Calculated properties

[DFT (PBEsol)] Ir2TaMg [#47]: VRH Poisson's ratio = 0.294, longitudinal wave velocity of the polycrystalline aggregate = 4.601 km/s, aggregate shear-wave velocity V_S = 2.487 km/s, Debye temperature (elastic) = 332.8 K
[DFT (PBEsol)] ZnAuRuZr [#47]: VRH Poisson's ratio = 0.362, longitudinal wave velocity of the polycrystalline aggregate = 4.591 km/s, aggregate shear-wave velocity V_S = 2.137 km/s, Debye temperature (elastic) = 284.6 K
[DFT (PBEsol)] half-Heusler NiScSb: VRH Poisson's ratio = 0.239, longitudinal wave velocity of the polycrystalline aggregate = 5.581 km/s, aggregate shear-wave velocity V_S = 3.269 km/s, Debye temperature (elastic) = 409.4 K
[DFT (PBEsol)] PtRuMoNb [#47]: VRH Poisson's ratio = 0.289, longitudinal wave velocity of the polycrystalline aggregate = 5.897 km/s, aggregate shear-wave velocity V_S = 3.211 km/s, Debye temperature (elastic) = 431.8 K
[DFT (PBEsol)] InPd3 [#25]: VRH Poisson's ratio = 0.406, longitudinal wave velocity of the polycrystalline aggregate = 4.300 km/s, aggregate shear-wave velocity V_S = 1.710 km/s, Debye temperature (elastic) = 230.1 K
[DFT (PBEsol)] W2TaTi [#47]: VRH Poisson's ratio = 0.367, longitudinal wave velocity of the polycrystalline aggregate = 4.601 km/s, aggregate shear-wave velocity V_S = 2.112 km/s, Debye temperature (elastic) = 280.8 K
[rev-vdW-DF2] SnHf3 [#223]: VRH Poisson's ratio = 0.351, longitudinal wave velocity of the polycrystalline aggregate = 3.634 km/s, aggregate shear-wave velocity V_S = 1.740 km/s, Debye temperature (elastic) = 209.9 K
[DFT-LDA] cubic HgF2: VRH Poisson's ratio = 0.417, longitudinal wave velocity of the polycrystalline aggregate = 3.916 km/s, aggregate shear-wave velocity V_S = 1.480 km/s, Debye temperature (elastic) = 209.2 K
[r2SCAN meta-GGA] rock-salt HfC: VRH Poisson's ratio = 0.191, longitudinal wave velocity of the polycrystalline aggregate = 6.374 km/s, aggregate shear-wave velocity V_S = 3.940 km/s, Debye temperature (elastic) = 558.4 K; vs observed: Poisson's ratio = 0.16, Debye temperature = 552 K (NaCl type, from elastic constants)
[PET-MAD-S 1.6+D3(BJ) (machine-learned potential)] BaSiCl6 [#225]: VRH Poisson's ratio = 0.350
[DFT (PBEsol)] ZrLu3O [#221]: VRH Poisson's ratio = 0.287, longitudinal wave velocity of the polycrystalline aggregate = 3.773 km/s, aggregate shear-wave velocity V_S = 2.063 km/s, Debye temperature (elastic) = 251.2 K
[DFT-LDA] InSc3O [#221]: VRH Poisson's ratio = 0.238, longitudinal wave velocity of the polycrystalline aggregate = 6.357 km/s, aggregate shear-wave velocity V_S = 3.727 km/s, Debye temperature (elastic) = 484.9 K
[HSE06 hybrid DFT] RhW3 [#223]: VRH Poisson's ratio = 0.308, longitudinal wave velocity of the polycrystalline aggregate = 5.343 km/s, aggregate shear-wave velocity V_S = 2.813 km/s, Debye temperature (elastic) = 377.4 K
[CAM-B3LYP] FeLaF6 [#225]: VRH Poisson's ratio = 0.335
[DFT (PBEsol)] PbIrNb [#216]: VRH Poisson's ratio = 0.349, longitudinal wave velocity of the polycrystalline aggregate = 4.360 km/s, aggregate shear-wave velocity V_S = 2.098 km/s, Debye temperature (elastic) = 257.1 K
[r2SCAN meta-GGA] SnHf3O8 [#215]: VRH Poisson's ratio = 0.408, longitudinal wave velocity of the polycrystalline aggregate = 5.592 km/s, aggregate shear-wave velocity V_S = 2.203 km/s, Debye temperature (elastic) = 334.8 K